Q: What does PET-OMat-S (machine-learned potential) give for YGaN2 (P3m1, trigonal) (remark: without LO-TO splitting)?
A: The highest-frequency Γ mode without LO–TO splitting is 602 cm-1.

Task: estimate the PBEsol result for beryllium carbide (Fm-3m, cubic) (biaxially strained by +1.5% in the (001) plane).
Answer: E_strain 5.402 meV atom⁻¹ and mean in-plane normal stress in the tension-positive convention 8.436 GPa

Task: estimate the PBE result for rock-salt cesium hydride.
Answer: incompressibility 9 GPa
Experimentally, it has a bulk modulus of 8 GPa (powder, high-pressure X-ray diffraction).

Q: What does PBEsol give for antifluorite rubidium telluride (Fm-3m, cubic) (remark: without LO-TO splitting)?
A: The highest-frequency Γ mode without LO–TO splitting is 83 cm-1.

Q: What does PBEsol give for NiRhAl2 (P4/mmm, tetragonal)?
A: The lowest optical phonon frequency at Γ (imaginary shown as negative) is 154.2 cm-1, the ρ_ph(300 K) in the ab plane is 9.256 micro-ohm cm, the c-axis electron-phonon resistivity at 300 K is 11.39 micro-ohm cm, the electron-phonon mass enhancement parameter λ is 0.266 and the electronic mean free path ℓ at 300 K is 17.84 nm.

Task: estimate the PBEsol result for TaNbC (P3m1).
Answer: mass density 11.54 g/cm^3, mean nearest-neighbour distance 2.178 Å, unit-cell edge length a 3.103 Å, lattice constant c 4.937 Å and average distance from the C site to its 6 nearest neighbors 2.179 Å

Task: estimate the RPBE result for chromatite (calcium chromate).
Answer: calculated band gap E_g 2.32 eV

Task: estimate the PBEsol result for NaNCO (R3m, rhombohedral).
Answer: V/N 14.3 Å^3/atom
When it is measured, the volume is 13.93 Å³/atom (diffraction).

Q: What does LDA give for wurtzite boron nitride?
A: The V/N is 5.8 Å^3/atom.
Measurements on BN (F-43m) find a volume of 5.91 Å³/atom (diffraction).

Q: What does PBEsol give for alpha-tin?
A: The incompressibility is 42 GPa.
When it is measured, the bulk modulus is 42.6 GPa (α (diamond cubic)).

Q: What does r²SCAN give for Zr2CN (P-6m2, hexagonal)?
A: The D(E) averaged from about 0.2 eV below to about 0.2 eV above E_F is 0.223 states/eV per atom.

Q: What does PBEsol give for pyrite-type rhodium diselenide?
A: The mass density is 8.058 g/cm^3, the mean nearest-neighbour distance is 2.485 Å, the unit-cell edge length a is 5.991 Å and the average distance from the Rh site to its 6 nearest neighbors is 2.485 Å.
Experimentally, it has a density of 8.012 g/cm³ (pyrite, powder, X-ray density) and a = 6.002 Å (pyrite, 66.7 at.% Se, X-ray powder diffraction).

Task: estimate the rev-vdW-DF2 result for 2H-MoSSe (P6_3mc, hexagonal) (biaxially strained by +1% in the (0001) plane).
Answer: calculated band gap E_g 0.73 eV
In the lab, MoSSe (P3m1) shows a band gap of 1.96 eV (film, 1 layer, 13 K, scanning tunnelling spectroscopy).

Task: estimate the GFN1-xTB (tight binding) result for cubic BAs (F-43m) (-1.5% uniaxial strain along [110]).
Answer: E_strain 2.987 meV atom⁻¹ and σ_uniaxial (tensile > 0) -4.954 GPa

Task: estimate the PBEsol result for Ni2AgGe (Fm-3m, cubic) (cell parameters taken from Ni2AgSn).
Answer: D(E) averaged from about 0.2 eV below to about 0.2 eV above E_F 0.705 states/eV per atom, average band velocity magnitude at E_F 4.740 10⁵ m/s and maximum spin magnetic moment on a single atom 0.000 μ_B

Task: estimate the PBEsol result for TiFe (Pm-3m).
Answer: D(E) averaged from about 0.2 eV below to about 0.2 eV above E_F 0.305 states/eV per atom, average band velocity magnitude at E_F 4.604 10⁵ m/s, G_H 101.0 GPa, isotropic Young's modulus in the Voigt–Reuss–Hill (VRH) scheme 261.2 GPa, second-order elastic constant C11 414.9 GPa and second-order elastic constant C12 107.9 GPa
When it is measured, the C11 is 310 GPa (B2 (CsCl type), ultrasonic resonance and velocity) and the C12 is 86 GPa (B2 (CsCl type), ultrasonic resonance and velocity).

Task: estimate the PBEsol result for RhAgCu2 (P3m1).
Answer: D(E) averaged from about 0.2 eV below to about 0.2 eV above E_F 0.736 states/eV per atom, average band velocity magnitude at E_F 4.295 10⁵ m/s, G_H 60.82 GPa, isotropic Young's modulus in the Voigt–Reuss–Hill (VRH) scheme 163.7 GPa, second-order elastic constant C11 285.6 GPa and second-order elastic constant C12 151.8 GPa

Q: What does optB88-vdW give for AuIn2 (Fm-3m) (at 2 GPa)?
A: The V/N is 24.3 Å^3/atom.
When AuIn2 (Fm-3m) at ambient pressure is measured, the volume is 22.91 Å³/atom (diffraction).

Task: estimate the PW91 result for SrGaSnH (P3m1, trigonal).
Answer: directionally averaged hole effective mass (harmonic mean) 0.046 m0

Q: What does PBEsol give for rutile iridium oxide?
A: The D(E) averaged from about 0.2 eV below to about 0.2 eV above E_F is 0.477 states/eV per atom, the G_H is 102.7 GPa, the isotropic Young's modulus in the Voigt–Reuss–Hill (VRH) scheme is 276.6 GPa, the second-order elastic constant C11 is 332.5 GPa, the second-order elastic constant C12 is 281.8 GPa and the second-order elastic constant C13 is 220.5 GPa.

Q: What does PBEsol give for antifluorite magnesium germanide?
A: The G_H is 42.79 GPa, the isotropic Young's modulus in the Voigt–Reuss–Hill (VRH) scheme is 101.3 GPa, the second-order elastic constant C11 is 113.0 GPa, the second-order elastic constant C12 is 23.71 GPa, the second-order elastic constant C44 is 41.61 GPa and the VRH Poisson's ratio is 0.184.
In the lab, Mg2Ge (Fm-3m) shows a shear modulus of 46.8 GPa (Voigt average from measured stiffnesses), a C11 of 117.9 GPa (sound velocities), a C12 of 23 GPa and a C44 of 46.5 GPa (sound velocities).

Q: What does r²SCAN give for GaAlP2 (P3m1)?
A: The formation energy is -0.62 eV/atom.

Q: What does PBEsol give for sodium auride (Fd-3m, cubic)?
A: The D(E) averaged from about 0.2 eV below to about 0.2 eV above E_F is 0.311 states/eV per atom, the average band velocity magnitude at E_F is 7.490 10⁵ m/s, the orientationally averaged unscreened plasma frequency is 5.342 eV and the directionally averaged resistivity–mean free path product is 15.54 10⁻¹⁶ Ω m².

Task: estimate the PET-MAD-S 1.6 (machine-learned potential) result for BeZnSeTe (P3m1, trigonal) (biaxially strained by +0.75% in the (0001) plane).
Answer: E_strain 1.066 meV atom⁻¹ and mean in-plane normal stress in the tension-positive convention 0.976 GPa